crystal	space group	system	theory	remark	result	expt.
HfTiO4	I41md, no. 109	(110) surface, 4.7 Å thick film	PBEsol+U	-	electron affinity 3.85 eV	-
CdAl2SnSb4	Cm, no. 8	-	PET-MAD-S 1.6 (machine-learned potential)	-	lowest optical phonon at the zone centre (negative if imaginary) 31.68 cm⁻¹	-
Sc3In2N5	Immm	(010) surface, 4.6 Å film	PBE	-	ionization potential 4.13 eV	-
B2NP	Cm, no. 8	oxygen at the nitrogen position (site 1 of 3), 1/8 substitution	PBEsol	doubtful: it includes the strain energy of another functional's geometry	substitution energy -1.19 eV	-
PtCoO2	R-3m	neutral Pt-on-Co antisite, 28-atom cell	PBEsol	-	mean outward shift of the defect site's first shell of neighbours 0.102 Å; largest shift of a host atom 0.104 Å	-
B3As2Sb	Imm2, no. 44	germanium at the arsenic position, 1/10 substitution	LDA	doubtful	substitution energy 0.74 eV	-
α-Mg	-	(0001) surface, 10.3 Å thick film	PBE	-	work function 3.81 eV	work function 3.84 eV (hcp, (0001) face)
SrPbTi2O6	I-42m, no. 121	-	PBE	doubtful: the cell and its end members may not have kept one structure	energy of mixing from SrTiO3 and PbTiO3 in the I4/mcm structure -0.487 meV/atom	-
ferroelectric LiNbO3	-	(11-20) surface, 10.3 Å thick film	RPBE	doubtful: it includes the strain energy of another functional's geometry	surface energy 0.64 J/m²	-
SnSeTe	P3m1	(11-20) surface, 10.3 Å film	PBE	-	density of states within about 0.2 eV of the Fermi level 0.446 states/eV per atom	-
2H-WSe2	-	neutral missing tungsten atom, 24-atom supercell, Se-rich conditions	PBE	doubtful: it includes the strain energy of another functional's geometry	formation energy 2.93 eV	-
HfO2	P42/nmc	-	HSE06@PBE	-	calculated smallest direct gap 6.578 eV	HfO2 (monoclinic, P21/c): smallest direct gap 5.61 eV (powder, 300 K, diffuse reflectance)